Compound & Space group & Functional & Remark & Static permittivity & expt. \\
\hline
MgZnSe2 & P63mc & DFT (PBE) & - & 9 & - \\
ordered BeTe0.25Se0.75 & P-43m, cubic & DFT (PBEsol) & - & 8 & - \\
cristobalite-type germanium dioxide & P4_12_12, tetragonal & DFT (PBE) & - & 6 & GeO2 (P42/mnm): static permittivity = 14.5 (single crystal, in the basal plane, infrared reflectance) \\
ZnTe & F-43m & r2SCAN meta-GGA & - & 11 & static permittivity = 10 \\
ordered Sc0.8In0.2N & Immm, orthorhombic & DFT (PBEsol) & doubtful & 46 & - \\
ordered Na0.75Li1.25Se & P-43m, cubic & r2SCAN+D3(BJ) & - & 8 & - \\
O9 Pb2 Sr1 Ti3 & P4mm, tetragonal & DFT (PBE) & - & 47 & - \\
CdAlGaSe4 & I-4 & r2SCAN meta-GGA & - & 9 & - \\
ordered Mg0.75Zn0.25O & Pm-3m, cubic & DFT (PBEsol) & - & 13 & - \\
AgI & F-43m & DFT (PBEsol) & doubtful & 7 & static permittivity = 7 (zinc blende) \\
ordered Al0.75Ga0.25P0.5As0.5 & Pm, monoclinic & DFT (PBEsol) & - & 12 & - \\
vacancy-ordered double perovskite rubidium hexachloropalladate & Fm-3m, cubic & DFT (PBEsol) & doubtful & 7 & - \\